First-principles data

cubic ScAl [Pm-3m, no. 221], neutral V_{Sc} defect, Sc-rich chemical potentials by PBEsol => formation enthalpy 0.74 eV
GeSi3C4 [P3m1] by r2SCAN+rVV10 => cell volume per atom 10.7 Å^3/atom
Ru3Pt2 [P63/mmc], (0001) surface by RPBE => O adsorption energy (RPBE) 2.15 eV
(001) triclinic W₂Tc₂O₁₃ surface [P-1, no. 2] by r2SCAN+rVV10 => ionization potential (semilocal DFT) 9.03 eV, CBM depth below vacuum (semi-local functional) 7.42 eV
monoclinic Sn(SO₄)F₂ [P2₁/c, no. 14] by HSE06 => calculated smallest direct band-gap energy Eg,dir 4.69 eV
tetragonal PrCoSi [P4/nmm, no. 129], face: (0 0 1) by r2SCAN => weighted surface energy γ̄ (Wulff shape) 0.87 J m⁻², Wulff area ratio A_{hkl}/A_total for the dominant form 57 %, equilibrium crystal shape (ECS) flatness 2.84, crystal elongation from the Wulff construction 1, Wulff shape sphericity Ψ 0.76, formation energy ΔEf for a 5 nm crystallite -0.462 eV/atom
trigonal Cs₅H₄ [P-3m1, no. 164] by r2SCAN+rVV10 => interlayer sliding barrier 0.06 meV/Å^2, sliding barrier ΔE_slide (larger value if there are two inequivalent gaps) 0.06 meV/Å^2
zincblende CdSe by r2SCAN+rVV10 => cell volume per atom 28.4 Å^3/atom [experimental value: CdSe (P63mc): volume = 28.05 Å³/atom (diffraction)]
Os3Ge3As4 [R-3m], no spin by r2SCAN+rVV10 => ΔEf -0.06 eV/atom
monoclinic La(SeO₃)F [P2₁/c, no. 14] by r2SCAN+U ΔSCF, scaled to measurement => estimated lowest 4f→5d absorption energy of Ce³⁺ 3.94 eV
Mg2V2O7 [C2/m] by HSE06 => calculated band gap Eg 3.99 eV
triclinic KSn₃₀MoSe₃₂ [P1, no. 1] by HSE06 => calculated band gap Eg 0.99 eV
rhombohedral Na₂Hf₃N₄ [R-3m, no. 166] by r2SCAN => cell volume per atom 14.3 Å^3/atom
monoclinic AlHSiO₄ [P2/m, no. 10] by r2SCAN => shear modulus 202 GPa, modulus of elasticity in tension 482 GPa
triclinic CaAlCrO₄ [P-1, no. 2] by r2SCAN => total magnetic moment per atom 0.00 μB per atom
ZnTiV2N2 [P63/mmc], (0001) surface by r2SCAN => surface energy γ 2.06 J m⁻²
monoclinic La₄₇Ni₁₅ZnC [Cm, no. 8] by r2SCAN => calculated band gap Eg 0.00 eV
GaAlP2 [Pna21], face: (1 0 0) by a search for surface states (r2SCAN) => calculated energy range of the band gap covered by surface states 0.11 eV, calculated extent of occupied surface states into the band gap 0.00 eV, calculated extent of unoccupied surface states into the band gap 0.11 eV
Cu2NiSn [F-43m] by HSE06 => calculated band gap Eg 0.00 eV
Li4CaAs2 [R-3m], (0001) surface by r2SCAN+rVV10 => surface energy γ 0.57 J m⁻²
monoclinic AgMgInSe₃ [Cm, no. 8], neutral V_{Ag} defect by r2SCAN+rVV10 => vacancy-induced Δμ_tot 0.00 Bohr magnetons
(100) rocksalt CdS surface by r2SCAN+rVV10 => ionization energy 5.44 eV [experimental value: CdS (P63mc): ionisation energy = 7.21 eV]
triclinic Bi₈Ge₆O₂₃ [P1, no. 1] by r2SCAN+rVV10 => incompressibility 63 GPa
monoclinic InAlS₂ [C2/c, no. 15] by r2SCAN+rVV10 => ΔEf -0.94 eV/atom